{"compound": "monoclinic SnCdAg2SeS3", "space_group": "Pc, monoclinic", "method": "HSE06", "calculated direct gap Eg^dir [eV]": 1.50, "calculated band gap with SOC [eV]": 1.48, "density [g/cm^3]": 5.02, "energy relative to the most stable decomposition products [meV per atom]": -3}
{"compound": "trigonal CuRh2", "space_group": "P-3m1, trigonal", "method": "r2SCAN", "cell volume per atom [A^3/atom]": 13}
{"compound": "Bi24ReTe23Se24", "space_group": "P1", "method": "r²SCAN+rVV10", "magnetic moment per atom [μ_B/atom]": 0.0}
{"compound": "Na3AuO", "space_group": "Pm-3m", "method": "r2SCAN", "elongation of the equilibrium morphology": 1, "flatness of the Wulff polyhedron": 1, "proportion of the equilibrium particle surface occupied by the dominant facet type [%]": 99, "weighted surface energy of the Wulff shape [J/m2]": 0.434, "formation energy of a 5 nm nanoparticle [eV/atom]": -0.842}
{"compound": "tetragonal bismuth oxybromide", "space_group": "P4/nmm, tetragonal", "method": "the RPA on parting layers (on PBEsol's orbitals, with r²SCAN+rVV10's spacing and relaxation)", "E_exf (RPA) [meV/Å^2]": 15.8}
{"compound": "orthorhombic Ag3SbS4", "space_group": "Pmn2_1, orthorhombic", "system": "temperature: 300, carriers: electrons, doping: 19", "method": "AMSET in r²SCAN with spin-orbit coupling", "μn at 300 K from AMSET [cm²/Vs]": 393, "Seebeck coefficient calculated with AMSET at 300 K and an electron concentration of 10¹⁹ cm⁻³ [μV K⁻¹]": -105, "AMSET-calculated power factor (PF) at 300 K, maximised over electron concentration [μW/(cm K²)]": 6.3}
{"compound": "orthorhombic TaTi7Al16O40", "space_group": "Fmm2, orthorhombic", "method": "r2SCAN", "density [g/cm^3]": 4.02, "energy relative to the most stable decomposition products [meV per atom]": 38, "cohesion energy [eV/atom]": 6.57, "density of states at the Fermi level [per eV per atom]": 0.15}
{"compound": "hexagonal Tl3BO3 (thallium(I) orthoborate)", "space_group": "P6_3/m, hexagonal", "system": "(11-20) surface plane", "method": "r2SCAN", "surface energy per unit area [J/m2]": 0.2}
{"compound": "orthorhombic Bi6Ni10Sr", "space_group": "Pnma, orthorhombic", "method": "r2SCAN", "formation enthalpy [eV/atom]": 0.1}
{"compound": "orthorhombic AlY3O6 (110) surface", "space_group": "Cmc2_1, orthorhombic", "system": "slab: large", "method": "the study of adsorption in HSE06 (starting from r²SCAN's structures)", "HSE06 adsorption energy of F [eV]": 0.69}
{"compound": "monoclinic LaTaO4", "space_group": "P21/c", "method": "HSE06", "remark": "without LO-TO splitting", "top zone-centre optical mode [cm-1]": 880, "measured": "highest zone-centre phonon = 832 cm⁻¹ (polycrystal, 97.5% dense, infrared reflectivity fit)"}
{"compound": "monoclinic AgInW2O8 (silver indium tungstate)", "space_group": "P2/c, monoclinic", "method": "r2SCAN", "formation enthalpy [eV/atom]": -2.0}
{"compound": "cubic niobium-tin", "method": "r2SCAN", "density [g/cm^3]": 8.84, "energy relative to the most stable decomposition products [meV per atom]": -69, "cohesion energy [eV/atom]": 5.87, "density of states at the Fermi level [per eV per atom]": 1.38, "measured": "density = 8.95 g/cm³ (Cr3Si type)"}
{"compound": "rhombohedral GaGeSe", "space_group": "R-3m, rhombohedral", "system": "neutral vacant Se site", "method": "r²SCAN+D4", "vacancy-induced change in total magnetic moment [μ_B]": 0.00}
{"compound": "cubic K3SbSe4 (potassium tetraselenoantimonate)", "space_group": "I-43m, cubic", "method": "r²SCAN+rVV10", "formation enthalpy [eV/atom]": -1.0}
{"compound": "LuInO3", "space_group": "Ibca", "method": "an optimally tuned hybrid with spin-orbit coupling", "calculated band-gap energy [eV]": 4.3}
{"compound": "monoclinic Sb3O4F", "space_group": "P2/c, monoclinic", "method": "r²SCAN+rVV10", "density [g/cm^3]": 5.85, "energy relative to the most stable decomposition products [meV per atom]": 9, "cohesion energy [eV/atom]": 4.21}
{"compound": "orthorhombic Ga2GeO5", "space_group": "Pnma, orthorhombic", "method": "HSE06", "calculated direct gap Eg^dir [eV]": 4.43, "calculated band gap with SOC [eV]": 4.42}
{"compound": "tetragonal NiMg3O4", "space_group": "I4/mmm, tetragonal", "method": "r²SCAN+U", "shear modulus [GPa]": 128, "E-modulus [GPa]": 310}
{"compound": "monoclinic AlInTe3 (010) surface", "space_group": "Cc, monoclinic", "method": "r2SCAN", "surface energy per unit area [J/m2]": 0.3}
{"compound": "tetragonal Bi2Ag2Sr (001) surface", "space_group": "P4/nmm, tetragonal", "system": "slab: large", "method": "r2SCAN", "oxygen adsorption energy calculated with the r²SCAN functional [eV]": -0.24}
{"compound": "Na3Sr2TaO6", "space_group": "Fddd", "method": "r2SCAN", "magnetic moment per atom [μ_B/atom]": 0.0}
{"compound": "CaSc5Pd6", "space_group": "Cmmm", "system": "(021) surface", "method": "r2SCAN", "surface energy per unit area [J/m2]": 1.2}
{"compound": "Hf3Ge", "space_group": "P42/n", "system": "(130) surface", "method": "r²SCAN+rVV10", "WF [eV]": 3.8}